- TlKO (C2/m): DFT (r2SCAN) V/N 23.4 A^3/atom [measured: volume = 23.41 Å³/atom (diffraction)]
- Ti₈SrBa₇O₂₄ (I4mm): DFT (r2SCAN) V/N 12.8 A^3/atom
- Li₂FeSiO₄ (lithium iron silicate) (Pmn2₁): r²SCAN+U V/N 10.3 A^3/atom [measured: volume = 10.44 Å³/atom (diffraction)]
- ZnMn(SeO4)2 (I-4m2): r²SCAN+U V/N 11.8 A^3/atom
- BaO₂ (barium peroxide) (C2/c): DFT (r2SCAN) V/N 16.6 A^3/atom [measured: BaO2 (I4/mmm): volume = 16.52 Å³/atom (diffraction)]
- AuPdF₆ (P1̄): r²SCAN+rVV10 V/N 13.2 A^3/atom
- Sc₅CCl₈ (C2/m): DFT (r2SCAN) V/N 21.0 A^3/atom
- SnBeAsP (I2₁2₁2₁): DFT (r2SCAN) V/N 21.0 A^3/atom
- Zr₇Ba₂O₁₆ (R3̄): DFT (r2SCAN) V/N 13.2 A^3/atom
- shandite-type Tl₂Rh₃S₂: DFT (r2SCAN) V/N 18.8 A^3/atom
- Ni₂Zr₉P₄ (P4/mbm): DFT (r2SCAN) V/N 17.9 A^3/atom [measured: volume = 17.74 Å³/atom (296 K, diffraction)]
- TaLaBa₂O₆ (R3̄): DFT (r2SCAN) V/N 16.2 A^3/atom
- KGdTe2 (R-3m): r²SCAN+rVV10 V/N 35.5 A^3/atom [measured: volume = 35.66 Å³/atom (diffraction)]
- VP₂O₇ (P2₁): r²SCAN+U V/N 12.6 A^3/atom [measured: volume = 12.38 Å³/atom (diffraction)]
- Sm₂O₂Se (P3̄m1): DFT (r2SCAN) V/N 18.6 A^3/atom [measured: volume = 18.36 Å³/atom (diffraction)]
- VOCl (Pmmn): r²SCAN+U+rVV10 V/N 16.4 A^3/atom [measured: volume = 16.44 Å³/atom (diffraction)]
- BaMoO₄ (barium molybdate) (I4₁/amd): DFT (r2SCAN) V/N 19.1 A^3/atom [measured: BaMoO4 (I41/a): volume = 16.67 Å³/atom (298 K, diffraction)]
- PdHg₂Tl₂Cl₈ (C2/m): r²SCAN+rVV10 V/N 26.1 A^3/atom [measured: volume = 27.05 Å³/atom (diffraction)]
- WTa₁₂O₃₃ (C2): DFT (r2SCAN) V/N 13.8 A^3/atom
- Mo2N (I41/amd): DFT (r2SCAN) V/N 11.9 A^3/atom [measured: volume = 11.76 Å³/atom (diffraction)]
- SbSiTe₃ (R3̄): r²SCAN+rVV10 V/N 32.4 A^3/atom
- AgMnCr4Se8 (F-43m): DFT (r2SCAN) V/N 21.6 A^3/atom
- MnP-type platinum silicide: DFT (r2SCAN) V/N 15.1 A^3/atom [measured: volume = 14.79 Å³/atom (diffraction)]
- Ga₂S₃ (gallium(III) sulfide) (Imm2): DFT (r2SCAN) V/N 22.0 A^3/atom [measured: Ga2S3 (Cc): volume = 21.34 Å³/atom (294 K, diffraction)]